1. Bi2 Cd1 (101) (space group Pnnm): r2SCAN+rVV10 surface energy γ 0.4 J/m²
2. Ca2Au3As (space group Fmmm), (102) surface: r2SCAN meta-GGA surface energy γ 0.7 J/m²
3. hexagonal InGaO3 (space group P63/mmc): the study of doping limits (r2SCAN, against HSE06's band edges) depth of the n-type pinning level below the bottom of the conduction band -1.59 eV, p-type Fermi level limit above E_v 1.22 eV, minimum of the electron and hole doping limits -1.59 eV
4. ilmenite-type ZnTiO3 (space group R-3): r2SCAN meta-GGA G-modulus 63 GPa, modulus of elasticity in tension 170 GPa
5. Ho3Te2 (space group Pnma), (100) surface: r2SCAN meta-GGA workfunction 3.5 eV
6. Cu2 S1 Se3 Si1 Zn1 (space group Cm): r2SCAN meta-GGA theoretical density 5.02 g/cm^3, signed distance to the hull of all other phases (positive above) 10 meV per atom, cohesion energy 3.59 eV/atom
7. Na2CuO2 (space group Immm): r2SCAN meta-GGA cell volume per atom 13 Å3/atom
8. ordered Mg0.5Zn0.5Se (space group Pmn2_1): DD-RSH-CAM with spin-orbit coupling calculated DD-RSH-CAM E_g(min. direct) − E_g(fundamental) 0.00 eV
9. Al3 Mg1 Ti2 (space group Cmmm): r2SCAN meta-GGA theoretical density 3.37 g/cm^3, cohesion energy 3.97 eV/atom, DOS at the Fermi level 0.525 per eV per atom
10. Ag4 Lu3 Sn4 (121) (space group Immm): the study of adsorption in BEEF-vdW (on RPBE's structures) BEEF-vdW ensemble uncertainty in the O adsorption energy 0.44 eV, BEEF-vdW ensemble standard deviation of the OOH adsorption energy 0.38 eV, BEEF-vdW ensemble uncertainty in the adsorption energy difference between O and OOH 0.26 eV
11. Cu1 Sb1 Se1 (space group Pmn2_1): r2SCAN meta-GGA magnetic moment 0.0 μB per atom
12. As1 S1 Y2 (10-14) (space group R-3m): r2SCAN meta-GGA (remark: on (10−14), next to Y) kinetic barrier to dissociation of surface-bound H2 with the r2SCAN meta-GGA 1.37 eV, activation barrier E_a for dissociative adsorption of H2(g) calculated with the r2SCAN functional 1.197 eV, r2SCAN energy of H2 fragments coadsorbed on neighboring sites 0.62 eV, energy of the H2 dissociation transition state with the r2SCAN functional 1.20 eV
13. Nb4CoSi (space group P4/mcc), compare: mixture: RPBE GGA-RPBE energy gap 0.00 eV [experiment: band gap 0 eV (a metal, no gap)]
14. Cu1 Fe2 O12 V3 (space group P-1): r2SCAN+U theoretical density 3.71 g/cm^3, signed distance to the hull of all other phases (positive above) 48 meV per atom
15. Ca3BiAs (space group Pmmn): r2SCAN+rVV10 cell volume per atom 30 Å3/atom
16. Hf1 O4 V1 (010) (space group P2/c), on: cation: r2SCAN meta-GGA E_ads (H2O, metal/metalloid ion site) -1.08 eV, E_ads (NH3, metal/metalloid ion site) -1.22 eV, relative energy of adsorption ΔE_ad(H2O) − ΔE_ad(NH3) at a surface metal or metalloid ion 0.14 eV
17. Zr5Sn2C3 (space group R-3m), (0001) surface, slab: large: RPBE RPBE adsorption energy of H -1.206 eV
18. Co3Al2Si3O12 garnet: r2SCAN+U calculated smallest valence-to-conduction band separation at the same k-point 3.85 eV
19. Ga4 O7 Pb1 (space group Pmn2_1): r2SCAN meta-GGA G-modulus 21 GPa, modulus of elasticity in tension 53 GPa
20. Co1 La1 Nd2 (space group Pnma): r2SCAN meta-GGA formation energy 0.0 eV/atom
21. Ga5 Ni3 Zr2 (space group Ibam): r2SCAN meta-GGA (remark: the magnetic order is undecided) largest site-resolved magnetic moment 0.22 μ_B, saturation magnetization 0.02 T, abs(P(E_F)) 14 %, energetic preference for ferromagnetism over the lowest-lying alternative ordering 0.0 meV per magnetic atom
22. O1 Se1 Zr1 (space group P2_13): r2SCANh formation energy -2.7 eV/atom
23. ilmenite-type CuVO3 (space group R-3): the study of doping limits (r2SCAN, against HSE06's band edges) depth of the n-type pinning level below the bottom of the conduction band 0.23 eV, p-type Fermi level limit above E_v 0.26 eV, minimum of the electron and hole doping limits 0.23 eV
24. MgHgCd2S4 (space group I-42m), (102) surface: r2SCAN+rVV10 valence band maximum below the vacuum level 6.3 eV
25. PdVTe5 (space group Cmcm), no spin: r2SCAN+rVV10 cell volume per atom 27 Å3/atom
26. Mg3 O6 W1 (space group P2_1/c): r2SCAN+rVV10 depth of the electron polaron state below the conduction band minimum 1.65 eV, electron self-trapping energy 0.63 eV, self-trapping energy E_ST of an electron polaron on a metal or metalloid atom 0.63 eV
27. Ge2 Pt5 (113) (space group P4/mmm): r2SCAN meta-GGA surface energy γ 1.4 J/m²
28. PdGe64 (space group R-3m): revTPSS cell volume per atom 23 Å3/atom
29. AgCd2AlTe4 (space group I-42m): the study of doping limits (r2SCAN+rVV10, against HSE06's band edges) p-type Fermi level limit above E_v 0.37 eV, depth of the n-type pinning level below the bottom of the conduction band 0.66 eV
30. Ag2 S3 Si1 (space group Cmc2_1): DD-RSH-CAM with spin-orbit coupling calculated energy band gap 2.9 eV
31. N16 Pa15 Pb1 (space group Im-3m): GGA-PBEsol theoretical density 13.57 g/cm^3, signed distance to the hull of all other phases (positive above) 127 meV per atom, DOS at the Fermi level 0.60 per eV per atom
32. Al5 Fe1 Hf1 (space group P4/mmm): r2SCAN meta-GGA formation energy -0.3 eV/atom